Simulation summary

Experimentally, Co2TiGa (Fm-3m) has a volume of 12.50 Å³/atom (diffraction). We ran r²SCAN on Co2TiGa [Fm-3m] and found that its cell volume per atom is 12.3 Å^3/atom.
When the rhombohedral Y2WIr3 (10-11) surface [R-3m, #166] is calculated with r²SCAN, the surface formation energy is 2.12 J/m^2.